RPBE predicts that RbF (Fm-3m) (remark: doubtful: it includes the strain energy of another functional's geometry) has an energy of formation of -2.47 eV per atom. When it is measured, the formation enthalpy is -558 kJ/mol (298 K, thermochemical tables).
PBE gives Co3Pt3Ni2 (R3m) an energy of formation of 0.03 eV per atom.
LDA gives TaNbW2O8 (Cmm2) (remark: doubtful: it includes the strain energy of another functional's geometry) an energy of formation of -2.62 eV per atom.
LDA predicts that Al2SnO5 (Cmcm) (remark: doubtful: it includes the strain energy of another functional's geometry) has an energy of formation of -2.71 eV per atom.
PBE+D3(BJ) gives a sheet of Mo3SSe4Te (Cm) (1 layer) an energy of formation of -0.55 eV per atom.
PET-OMAD-S+D3(BJ) (machine-learned potential) gives In2S3 (R-3c) an energy of formation of -0.69 eV per atom. When In2S3 (I41/amd) is measured, the formation enthalpy is -360 kJ/mol (298 K, thermochemical tables).
optB88-vdW gives a freestanding sheet of alpha-TiBr3 (1 ML) (remark: doubtful: it includes the strain energy of another functional's geometry) an energy of formation of -1.54 eV per atom.
PBEsol predicts that Hf2Ti2CN3 (R3m) has an energy of formation of -1.71 eV per atom.
SevenNet-0+D3(BJ) (machine-learned potential) predicts that ScIn3O6 (R3) has an energy of formation of -2.16 eV per atom.
PBEsol predicts that Au3AsS3 (R3c) has an energy of formation of -0.06 eV per atom.
PBE gives CuPt-type In0.5Al0.5P an energy of formation of -0.41 eV per atom.
r²SCAN+D4 predicts that a freestanding sheet of Bi5SbTe3Se6 has an energy of formation of -0.29 eV per atom.
LDA gives TaNb3O10 (Pm) an energy of formation of -2.89 eV per atom.
PBE predicts that Mg2AlNbO6 (R3) has an energy of formation of -2.81 eV per atom.
PET-OMat-S (machine-learned potential) predicts that ordered CrAs0.5Sb0.5 (Pmn2_1) has an energy of formation of 0.00 eV per atom.
TPSS predicts that anti-CdCl2-type Cs2O (R-3m) (remark: doubtful: it includes the strain energy of another functional's geometry) has an energy of formation of -0.99 eV per atom. In the lab, it shows a formation enthalpy of -82.1 kcal/mol (298 K).
PBE+D3(BJ) gives HfPt2SSe5 (Cm) an energy of formation of -0.69 eV per atom.
PBE+D3(BJ) predicts that ordered Ge0.5Si0.5O2 (C2) has an energy of formation of -2.18 eV per atom.
PBEsol predicts that MnCoB2 (Pmc2_1) has an energy of formation of -0.46 eV per atom.
r²SCAN+SOC gives La4N2Se3 (Pnnm) (remark: doubtful: it includes the strain energy of another functional's geometry) an energy of formation of -2.12 eV per atom.
PET-OMat-S (machine-learned potential) predicts that CoNiCu (P3m1) has an energy of formation of 0.05 eV per atom.
PBEsol predicts that monoclinic Ga2O3 (remark: doubtful: it includes the strain energy of another functional's geometry) has an energy of formation of -1.88 eV per atom. As measured, it has a formation enthalpy of -1080 kJ/mol (298 K).
PBEsol predicts that MgSn4Se3Te2 (Cm) (remark: doubtful: it includes the strain energy of another functional's geometry) has an energy of formation of -0.47 eV per atom.
PBE predicts that CoPtGeSi (Pm) has an energy of formation of -0.45 eV per atom.
LDA gives TaPbS2 (P6_3/mmc) an energy of formation of -1.04 eV per atom.
r²SCAN+rVV10 predicts that La5Sn3Cl (P6_3/mcm) (remark: doubtful: it includes the strain energy of another functional's geometry) has an energy of formation of -1.25 eV per atom.
MACE-MPA-0 (machine-learned potential) predicts that ZrO2 (C2/m) has an energy of formation of -3.48 eV per atom. In the lab, ZrO2 (monoclinic, P21/c) shows a formation enthalpy of -263.1 kcal/mol (298 K).
PET-OMat-S (machine-learned potential) gives Hf2GeSi3N8 (Pm) an energy of formation of -1.03 eV per atom.
PW91 gives PbGeO4 (Pmn2_1) (remark: doubtful: it includes the strain energy of another functional's geometry) an energy of formation of -1.13 eV per atom.
PBEsol gives Ni3Cu3Sn2 (P-6m2) an energy of formation of -0.13 eV per atom.
PBE predicts that Sn2Ge2HfSi3O16 (Pmm2) (remark: doubtful: it includes the strain energy of another functional's geometry) has an energy of formation of -1.99 eV per atom.
MACE-MPA-0 (machine-learned potential) predicts that SrCuNiAs2 (I-4m2) has an energy of formation of -0.58 eV per atom.